Computed values

At the PET-OMat-S (machine-learned potential) level, Li1 Na7 Se4 (P$\bar{4}$3m, cubic) shows a bulk modulus B$_0$ of 24 GPa.
According to PBEsol on HSE06 bands with spin–orbit coupling, rock-salt CaTe (Fm$\bar{3}$m, cubic) (-3% biaxial strain parallel to (111)) has a 300 K electron mobility averaged over x, y and z of 111.1 cm²/Vs, an average in-plane electron mobility at room temperature (strain plane) of 111.3 cm²/Vs, a μ$_e$,⊥(300 K) along the strain-plane normal of 110.5 cm²/Vs, a direction-averaged hole drift mobility at room temperature of 132.7 cm²/Vs, an average hole mobility in the strained plane at room temperature of 153.3 cm²/Vs and a hole mobility μ$_h$ normal to the plane of strain at room temperature of 91.46 cm²/Vs.
At the PET-OMAD-S (machine-learned potential) level, B1 CaSe (under 1 GPa) shows a bulk modulus B$_0$ of 52 GPa. Experimentally, CaSe (Fm-3m) at ambient pressure has a bulk modulus of 51 GPa (equation of state).
At the GGA-PBEsol level, B1 Ga1 P2 (P3m1, trigonal) (remark: doubtful) shows an average high-frequency dielectric constant of 10.50, a mean κ$_{lat}$ (T = 300 K) of 55.92 W/m·K, a κ$_{ph}$(300 K) perpendicular to the c axis of 60.82 W/m·K, a lattice thermal conductivity in the c direction at room temperature of 46.10 W/m·K, a κ$_l$,avg (300 K, no isotope scattering) of 59.25 W/m·K and a static refractive index n(0) averaged over directions of 3.240.
According to GGA-PBEsol, MgGeO2 (R-3m) (on the lattice of MgGeN2) has an electron band mass of 0.48 m0.
According to GGA-PBEsol, tetragonal TlInSe2 (I4/mcm) (remark: without LO-TO splitting) has a highest-frequency Γ mode without LO–TO splitting of 227 cm^-1.
According to GGA-PBEsol, B2 N1 P1 (P3m1, trigonal) has an isotropic shear modulus μ (Hill approximation) of 192.6 GPa, a Hill-averaged Young's modulus of 449.2 GPa, a C$_{11}$ of 468.7 GPa, a C$_{12}$ of 93.29 GPa, a C$_{13}$ of 61.42 GPa and a C$_{33}$ of 664.0 GPa.
According to r²SCAN, nickeline (NiAs) (P6$_3$/mmc, hexagonal) (under 8 GPa) has a volume of 13.4 Å3/atom. Measurements on NiAs (P63/mmc) at ambient pressure find a volume of 14.07 Å³/atom (diffraction).
According to vdW-DF, antifluorite Na2S (Fm-3m) (+1% biaxial strain in the (001) plane) has a strain energy E$_s$ of 0.886 meV per atom and a mean in-plane stress σ$_∥$ (positive = tensile) of 0.565 GPa.
At the GGA-PBEsol level, Ag1 W3 (Pm$\bar{3}$m, cubic) shows a ΔE$_f$ of 0.49 eV atom⁻¹.
According to GGA-PBEsol, K7 Li1 S4 (P$\bar{4}$3m, cubic) has a ρ$_{calc}$ of 1.825 g/cm^3, an average nearest-neighbor distance ⟨d$_{NN}$⟩ of 3.067 Å, a cell parameter a of 7.192 Å, an average distance between Li and its 4 nearest neighbours of 2.967 Å and an average distance between K and its 4 nearest neighbours of 3.138 Å.
At the PET-OMAD-S (machine-learned potential) level, A15 V$_3$Sb (Pm$\bar{3}$n, cubic) (remark: without LO-TO splitting) shows a highest-frequency Γ mode without LO–TO splitting of 276 cm^-1.